DFT results

[PBEsol] (10-10)-oriented w-AlN surface, 5.4 Å slab: ionization energy = 5.75 eV [experimental value: AlN (P63mc): ionisation energy 9.5 eV (air-exposed epitaxial film, unchanged after sputter and anneal, synchrotron ARUPS)]
[PBEsol] A-type Y2O3 (space group P-3m1), neutral hydrogen in an interstitial position, +1% biaxial (0001) strain, 30-atom supercell, O-rich conditions (remark: doubtful: it includes the strain energy of another functional's geometry): formation energy = 2.15 eV
[vdW-DF] WMoTe4 (space group Pm), sheet, 1 layer: ΔEf = 0.00 eV atom⁻¹
[PBEsol] (010)-oriented C54 TiSi2 surface, 4.1 Å slab: DOS near EF (about ±0.2 eV) = 0.731 states/eV per atom
[PET-MAD-S 1.6 (machine-learned potential)] Sn2PbSiGe4 (space group Pm): bulk modulus B0 = 53 GPa
[AM05] calcite CaCO3, nitrogen incorporated on the oxygen sublattice, substitution level 1/24: computed widest gap in the density of states around EF = 3.814 eV, computed highest occupied to lowest unoccupied eigenvalue gap = 1.214 eV
[PBE] triclinic Sb4SeTe5 (space group P-1), germanium incorporated on the antimony sublattice (next to 2 Se and 4 Te), substitution level 1/12 (remark: doubtful: it includes the strain energy of another functional's geometry): energy of substitution = 0.27 eV
[MACE-MPA-0 (machine-learned potential)] PbCdTe2 (space group R-3m), (10-10) surface, 5.2 Å film: γ_surf = 0.18 J m-2
[PBE0] rhombohedral GaAlO3 (space group R3), neutral oxygen self-interstitial, 40-atom simulation cell: computed widest gap in the density of states around EF = 6.158 eV, computed highest occupied to lowest unoccupied eigenvalue gap = 6.158 eV [experimental value: GaAlO3 (alloy, R-3c): band gap 6.45 eV (film, XPS energy-loss onset)]
[PBEsol] sphalerite-type CdTe, antimony incorporated on the tellurium sublattice, substitution level 1/16: energy of substitution = 1.49 eV
[PBEsol] rhombohedral Si2CGe (space group R3m), neutral germanium self-interstitial, 28-atom simulation cell: greatest distance moved by any host atom = 1.655 Å
[PBEsol] Pb2Sn4Se3Te3 (space group P2/m), (110) surface, 3.8 Å film: mean nearest-neighbour distance = 2.762 Å, film thickness measured between the outermost atomic centers = 3.208 Å, shortest interatomic distance = 2.591 Å